DFT results

orthorhombic AlMo₃Ni₃Ti₅ (Cmm2) by EAM (force field) -> volume 15.5 Å³/atom
orthorhombic NaO₃ (Imm2) by DFT-PBEsol -> volume 12.7 Å³/atom; vs experiment: volume = 13.33 Å³/atom (diffraction)
tetragonal GeSbTa (P4/nmm) by DFT-r2SCAN -> volume 19.1 Å³/atom
hexagonal BaO₃Pd (P6₃/mmc) by DFT-PBEsol -> volume 14.4 Å³/atom
tetragonal Cu₈NiPt (P4/m) by PET-OMat-S (machine-learned potential) -> volume 12.1 Å³/atom
K3H2F (P-3m1) by SevenNet-0 (machine-learned potential) -> volume 21.8 Å³/atom
CdHgS2 (I-42d) by optB88-vdW -> volume 26.5 Å³/atom
LaLuS2F2 (C2/m) by PET-MAD-S 1.6 (machine-learned potential) -> volume 17.8 Å³/atom
orthorhombic CdHfO₄Zn (Amm2) by DFT-PBEsol -> volume 12.7 Å³/atom
AsTeS2 (P1) by HSE06+D3(BJ) -> volume 25.9 Å³/atom
trigonal MgO₆Zn₅ (P3̄m1), -0.5% uniaxial strain along [0001] by MACE-MPA-0 (machine-learned potential) -> volume 10.1 Å³/atom
ZrTiPt2Si2 (P-4m2) by DFT-PBEsol -> volume 17.6 Å³/atom
β-O₂Pb (P4₂/mnm) by B3LYP -> volume 14.4 Å³/atom; vs experiment: volume = 13.88 Å³/atom (diffraction)
tetragonal AuCu₂Mg (I4/mmm) by SG4 -> volume 14.2 Å³/atom
orthorhombic AlIrRuTa (Pmmm) by DFT-PBEsol -> volume 14.6 Å³/atom
zincblende CdSe (F4̄3m), +1% biaxial strain in the (110) plane by DFT (LDA) -> volume 27.2 Å³/atom; vs experiment: unstrained CdSe (P63mc): volume = 28.05 Å³/atom (diffraction)
trigonal GaIn₅P₆ (P31m) by DFT-PBEsol -> volume 24.4 Å³/atom
orthorhombic Bi₂Mg₂Sr (Fmmm) by DFT-r2SCAN -> volume 31.1 Å³/atom
HfMoC2 (P63/mmc) by DFT-HSE06 -> volume 11.0 Å³/atom
Si2SO3 (C2) by WC -> volume 16.0 Å³/atom
hexagonal AsTi (P6₃/mmc), at 2.5 GPa by LAK -> volume 17.4 Å³/atom
Hf6Se5S (P-62m) by DFT-PBEsol -> volume 18.3 Å³/atom
cubic AuGaMgY (F4̄3m), +2% uniaxial strain along [110] by MACE-MPA-0 (machine-learned potential) -> volume 20.9 Å³/atom
tetragonal ordered SrMgSi₀.₅Ge₀.₅ (P4mm), -1.5% uniaxial strain along [110] by PET-OMAD-S (machine-learned potential) -> volume 25.1 Å³/atom
rhombohedral LaNiPtSn (R3m) by DFT (LDA) -> volume 20.4 Å³/atom
trigonal AsCaMg₂P (P3m1) by DFT-PBEsol -> volume 22.0 Å³/atom
rhombohedral ordered Mg₀.₇₅Zn₀.₂₅O (R3̄m), -1.6% uniaxial strain along [1-100] by DFT-PBEsol -> volume 9.4 Å³/atom
tetragonal ordered BeS₀.₅Te₀.₅ (I4̄2d) by DFT-r2SCAN -> volume 18.2 Å³/atom
monoclinic ordered Hf₀.₅Zr₀.₅S₁.₅Se₀.₅ (Pm), +1% uniaxial strain along [001] by r²SCAN+D3(BJ) -> volume 23.5 Å³/atom
tetragonal GeTiZn₂ (P4/mmm) by DFT-HSE06 -> volume 14.9 Å³/atom
cubic Al₄Ni₃Ru (Im3̄m) by DFT-r2SCAN -> volume 12.2 Å³/atom
orthorhombic Au₂GaSnSr (Imm2) by optB88-vdW -> volume 24.2 Å³/atom